Simulation summary

F4In2Mg (#139) by r2SCAN meta-GGA → r2SCAN high-frequency relative permittivity 4.25
LuMg2O6Ta (#146) by r2SCAN meta-GGA → r2SCAN high-frequency relative permittivity 3.88
cubic Ca3Cl3P by r2SCAN meta-GGA → r2SCAN high-frequency relative permittivity 4.07
IK3Na2Se4 (#166) by r2SCAN meta-GGA → r2SCAN high-frequency relative permittivity 3.37
potassium triselenide (#62) by r2SCAN meta-GGA → r2SCAN high-frequency relative permittivity 4.77
F6LiScSr (#149) by r2SCAN meta-GGA → r2SCAN high-frequency relative permittivity 2.12
barium carbonate (#160) by r2SCAN meta-GGA → r2SCAN high-frequency relative permittivity 2.77
Sr3Be2O5 (P21/c) by r2SCAN meta-GGA → r2SCAN high-frequency relative permittivity 3.18
RbF·2H2O (#140) by r2SCAN meta-GGA → r2SCAN high-frequency relative permittivity 2.12
β-cristobalite aluminum phosphate by r2SCAN meta-GGA → r2SCAN high-frequency relative permittivity 1.95 [experimental value: AlPO4 (P3221): electronic permittivity = 2.32 (in the basal plane, optical value quoted from Weber's handbook)]
Ba3Cl2In2O5 (#139) by r2SCAN meta-GGA → r2SCAN high-frequency relative permittivity 3.86
Cl2Hg3Te2 (#199) by r2SCAN meta-GGA → r2SCAN high-frequency relative permittivity 6.70